{"compound": "InGa2BP4", "space_group": "P3m1", "system": "P3m1 order with 40% unlike pairs", "method": "PET-MAD-S 1.6 (machine-learned potential)", "volume [Å³ per atom]": 19.3}
{"compound": "Bi1 Ge1 S4 Sb1", "space_group": "I-4m2, No. 119", "method": "SevenNet-0 (machine-learned potential)", "volume [Å³ per atom]": 24.8}
{"compound": "C1 Ge1 Si4", "space_group": "P3m1, No. 156", "method": "DFT-r2SCAN", "volume [Å³ per atom]": 17.2}
{"compound": "rock-salt titanium monocarbide", "space_group": "Fm-3m, No. 225", "method": "DFT-PBE", "volume [Å³ per atom]": 10.2, "measured": "volume 10.13 Å³/atom (diffraction)"}
{"compound": "wurtzite GaN", "space_group": "P63mc", "system": "+2.4% biaxial strain in the (10-10) plane", "method": "Tersoff (force field)", "volume [Å³ per atom]": 11.7, "measured": "unstrained GaN (P63mc): volume 11.52 Å³/atom (diffraction)"}
{"compound": "HfSnO4", "space_group": "Cmmm", "method": "PET-OMat-S (machine-learned potential)", "volume [Å³ per atom]": 12.7}
{"compound": "indium gallium aluminum phosphide InGaAlP3", "space_group": "P3m1, No. 156", "system": "-2.25% [1-100] uniaxial strain", "method": "RPBE", "volume [Å³ per atom]": 23.1}
{"compound": "Ni-Cu compound NiCu4", "space_group": "C2/m, No. 12", "system": "biaxial ε∥ = +0.5%, (100) plane", "method": "MEAM (force field)", "volume [Å³ per atom]": 11.7}
{"compound": "Co1 Ge3 O8 Rb1", "space_group": "C2, No. 5", "method": "PBE+U", "volume [Å³ per atom]": 17.3}
{"compound": "tungsten monocarbide (WC)", "space_group": "Fm-3m, No. 225", "system": "biaxial ε∥ = -1%, (110) plane", "method": "MACE-MPA-0 (machine-learned potential)", "volume [Å³ per atom]": 10.1, "measured": "unstrained WC (P-6m2): volume 10.38 Å³/atom (diffraction)"}
{"compound": "vanadium hemicarbide (V2C)", "space_group": "P-3m1, No. 164", "method": "DFT-PBE", "volume [Å³ per atom]": 10.9, "measured": "V2C (Pbcn): volume 10.99 Å³/atom (diffraction)"}
{"compound": "barium strontium hafnium oxide BaSrHf2O6", "space_group": "P4/mmm, No. 123", "method": "DFT-PBEsol", "volume [Å³ per atom]": 14.0}
{"compound": "Ta-W-Co compound TaWCo6", "space_group": "P4/mmm, No. 123", "system": "-3.6% [110] uniaxial strain", "method": "PET-OMat-S (machine-learned potential)", "volume [Å³ per atom]": 11.6}
{"compound": "C1 Mo2 N1 Ti2", "space_group": "Cmmm, No. 65", "method": "DFT-PBEsol", "volume [Å³ per atom]": 12.2}
{"compound": "Au-Cu-Sn compound Au5Cu3Sn8", "space_group": "P2/m, No. 10", "system": "-1% [001] uniaxial strain", "method": "vdW-DF2", "volume [Å³ per atom]": 26.1}
{"compound": "Hf1 O8 Si3", "space_group": "P3, No. 143", "system": "at a pressure of 1.5 GPa", "method": "DFT-r2SCAN", "volume [Å³ per atom]": 17.3}